AsLi$_{6}$P (#187), +1.5% (10-10) biaxial strain / AM05 / volume: 16 Å³/atom
SeS$_{2}$ (selenium disulphide) (#5), 1 GPa / PET-MAD-S 1.6+D3(BJ) (machine-learned potential) / volume: 24 Å³/atom
AgMn$_{6}$N$_{2}$Zn (#123), uniaxial strain ∥ [100]: +1.6% / DFT (PBEsol) / volume: 11 Å³/atom
TiGe (P63/mmc) / DFT (PBEsol) / volume: 21 Å³/atom
ScSiZn (#187) / r2SCAN meta-GGA / volume: 16 Å³/atom
stannite-type Cu$_{2}$GeHgS$_{4}$, uniaxial strain ∥ [110]: +0.75% / SevenNet-0+D3(BJ) (machine-learned potential) / volume: 20 Å³/atom; vs measured: unstrained Cu2GeHgS4 (I-42m): volume = 19.84 Å³/atom (diffraction)
GaSnY (#189) / DFT (PBEsol) / volume: 23 Å³/atom
LiO$_{4}$W$_{2}$ (#227), 3 GPa / DFT (PBEsol) / volume: 10 Å³/atom